[vdW-DF] layered perovskite Sr2MoO4 (space group I4/mmm), +1.5% biaxial strain in the (001) plane: calculated band gap Eg = 0.00 eV; vs measured: unstrained Sr2MoO4 (I4/mmm): band gap 0 eV (a metal, no gap)
[PBE] calcium zinc antimonide (CaZn2Sb2) (space group P-3m1, trigonal), +3% equibiaxial strain in (0001), other strain components zero: DOS within ~0.2 eV of EF = 0.055 states/eV per atom, elastic strain energy = 16.76 meV/atom, mean in-plane stress σ∥ (positive = tensile) = 2.951 GPa
[SevenNet-0 (machine-learned potential)] hexagonal Na3P (space group P63/mmc, hexagonal), at the lattice parameters of Na3As: lowest zone-center optical phonon frequency (negative if imaginary) = 76.87 cm⁻¹
[vdW-DF-C09] zirconium titanium palladium silicide (ZrTiPd2Si4) (space group Pm, monoclinic) (remark: doubtful: it includes the strain energy of another functional's geometry): formation enthalpy = -0.56 eV atom⁻¹
[PBEsol] CsPbI3 (space group Pm-3m): VRH shear modulus G = 7.57 GPa, E_VRH = 19.84 GPa, elastic modulus C11 = 42.95 GPa, elastic modulus C12 = 4.65 GPa, elastic modulus C44 = 3.59 GPa, νH = 0.310
[PBEsol] Al3 As3 In1 Sb1 (space group Cm, monoclinic): hole conductivity effective mass (directional harmonic mean) = 0.161 m0, VRH shear modulus G = 32.91 GPa, E_VRH = 84.07 GPa, νH = 0.277, empirically estimated Vickers hardness = 4.969 GPa
[PBE] sodium niobium oxide (NaNbO3) (space group R3m, rhombohedral) (remark: without LO-TO splitting): maximum zone-center phonon frequency (no LO-TO splitting) = 617 cm⁻¹
[PBEsol] Ga3AlNAs3 (space group Pm): formation enthalpy = -0.30 eV atom⁻¹
[PET-MAD-S 1.6 (machine-learned potential)] magnesium nickel phosphide (MgNi2P) (space group Pnma, orthorhombic), uniaxially strained by +0.5% along [001]: elastic strain energy = 0.099 meV/atom, uniaxial stress σ (positive in tension) = 0.520 GPa
[rev-vdW-DF2] intermetallic CaTiFe4 (space group F-43m, cubic) (remark: doubtful): DOS within ~0.2 eV of EF = 0.733 states/eV per atom, spin polarization P close to the Fermi level = 14.34 %, highest spin moment of any atom = 1.649 μ_B
[rev-vdW-DF2] Ge8SSe7 (space group Pm) (remark: doubtful): hole conductivity effective mass (directional harmonic mean) = 0.380 m0
[PBE] HfZrN2 (space group P-6m2): DOS within ~0.2 eV of EF = 0.748 states/eV per atom, average Fermi velocity = 3.057 10⁵ m/s
[PBEsol] C1 Si7 (space group Pm, monoclinic): transverse acoustic velocity vT in polycrystalline form = 5.066 km/s, Debye temperature from elastic wave velocities = 648.8 K
[PET-OMat-S (machine-learned potential)] zinc-blende InN: volume = 16.1 Å^3/atom; vs measured: InN (P63mc): volume 15.39 Å³/atom (diffraction)
[MACE-MPA-0 (machine-learned potential)] tin antimonide (Sn3Sb4) (space group P63/m, hexagonal), at 3 GPa: volume = 26.2 Å^3/atom
[PBE] scandium indium nitride (ScInN2) (space group R-3m, rhombohedral): unit-cell parameter a = 3.272 Å, unit cell dimension c = 31.79 Å, volumetric mass density = 6.348 g/cm^3, mean nearest-neighbor separation = 2.293 Å, shortest In–neighbor distance in the first coordination shell = 2.337 Å, longest In–neighbour distance in the first coordination sphere = 2.341 Å